DFT results

With r2SCAN+rVV10, we obtain for Ge3LiSbTe5 [R3m] a modulus of rigidity of 21 GPa and a Young's modulus (Y) of 53 GPa. With r²SCAN, we obtain for B4CaRu4 [I41/acd] a cell volume per atom of 11.5 Å³/atom. Calculations on chalcopyrite As2BeSn [I-42d] with r2SCAN+rVV10 yield an E_f of -0.26 eV atom⁻¹. Experimentally, AlN (F-43m) has a smallest direct gap of 5.93 eV (film, spectroscopic ellipsometry). Experimentally, AlN (hexagonal, P63mc) has a density of 3.26 g/cm³ (theoretical). Calculations on zinc-blende aluminum nitride with HSE yield a calculated direct gap E_g^dir of 5.58 eV, a theoretical density of 3.27 g/cm³ and an energy relative to competing phases of 26 meV atom⁻¹. Calculations on Ag2BeSiTe4 [I-4] with an optimally tuned hybrid with spin-orbit coupling yield a calculated band gap E_g of 1.74 eV. With r²SCAN, we obtain for the dilute limit of O doping in Hf2InN [P63/mmc] a solution energy of O on the N site of -4.37 eV, an E_sol(O_N) at the solubility limit of 1.21 eV and a volume change per O atom substituting for N of -0.3 Å^3. With GGA-PBEsol, we obtain for the (211) surface of C15 YIr2 [Fd-3m] an E_surf of 2.31 J/m². Calculations on Cu2RhTi [P4mm] with r2SCAN+rVV10 yield a cell volume per atom of 13.2 Å³/atom. Calculations on Br16Ge5Mn3 [C2/m] with r²SCAN yield an E_f of -0.81 eV atom⁻¹. Calculations on MnP2W [P21/m] with r²SCAN yield a net magnetization of 0.00 μB per atom. With HSE06+D3, we obtain for RhS16W7 [Amm2] (non-spin-polarized) an E_f of -0.75 eV atom⁻¹. With GGA-PBEsol, we obtain for spinel ZnIn2O4 [Fd-3m] a cell volume per atom of 12.7 Å³/atom. With r²SCAN, we obtain for the (103) facet of IrLa4 [I41/amd] an E_surf of 0.77 J/m². Calculations on MnFe4Ga [P-1] with r²SCAN yield a theoretical density of 7.70 g/cm³, an energy relative to competing phases of 50 meV atom⁻¹, a cohesive energy (E_coh) of 4.17 eV atom⁻¹ and a DOS(E_F) of 0.57 per eV per atom. With GGA-PBEsol, we obtain for HfVGe [P4/nmm] a theoretical density of 10.41 g/cm³, an energy relative to competing phases of -71 meV atom⁻¹ and a DOS(E_F) of 0.39 per eV per atom. Calculations on HfLi2MoO6 [R3] with TASK yield a calculated difference between the minimum direct gap and the fundamental gap with the TASK functional of 0.08 eV.